Computed values

delta-titanium dihydride [No. 225], at 6 GPa; SCAN; average volume per atom 6.8 Å³ per atom [expt.: TiH2 (Fm-3m) at ambient pressure: volume = 7.42 Å³/atom (diffraction)]
B1 yttrium monosulphide; DFT (PBEsol); average volume per atom 20.3 Å³ per atom [expt.: volume = 20.65 Å³/atom (diffraction)]
WRhCo2 [P4/mmm]; DFT (PBEsol); average volume per atom 12.2 Å³ per atom
CuBaAs (copper barium arsenide) [No. 187]; DFT-LDA; average volume per atom 23.5 Å³ per atom
Ag-Ga compound Ag2Ga3 [No. 164]; DFT (r2SCAN); average volume per atom 18.7 Å³ per atom
InAl3N2As2 [P-4m2]; DFT (r2SCAN); average volume per atom 16.4 Å³ per atom
TiGe [P63/mmc]; DFT (r2SCAN) (remark: doubtful); average volume per atom 21.4 Å³ per atom
Ti-Ag-Cu compound TiAgCu2 [No. 119]; DFT (PBEsol); average volume per atom 13.9 Å³ per atom
Ga3AlP4 (gallium aluminum phosphide) [No. 115]; DFT (PBE); average volume per atom 20.9 Å³ per atom
rock-salt SrS [Fm-3m], +1% uniaxial strain along [001]; optB86b-vdW; average volume per atom 27.3 Å³ per atom [expt.: unstrained SrS (Fm-3m): volume = 27.14 Å³/atom (diffraction)]
AlB2-type MgB2 [P6/mmm]; DFT (r2SCAN); average volume per atom 9.5 Å³ per atom [expt.: volume = 9.68 Å³/atom (diffraction)]
lead titanium oxide (PbTiO3) [No. 99], at 8 GPa; MACE-MPA-0 (machine-learned potential); average volume per atom 12.2 Å³ per atom [expt.: PbTiO3 (P4mm) at ambient pressure: volume = 12.63 Å³/atom (diffraction)]
Nb4FeRu3Sb4 (niobium iron ruthenium antimonide) [No. 215]; DFT (PBEsol); average volume per atom 18.6 Å³ per atom
α-CsCl [Pm-3m], at 1.5 GPa; DFT (r2SCAN); average volume per atom 33.0 Å³ per atom [expt.: CsCl (Pm-3m) at ambient pressure: volume = 34.84 Å³/atom (diffraction)]
Ti-Nb-Mo compound TiNbMo2 [No. 10]; DFT (r2SCAN); average volume per atom 16.3 Å³ per atom
Sc2GaN3 (scandium gallium nitride) [No. 164]; DFT (PBEsol); average volume per atom 10.6 Å³ per atom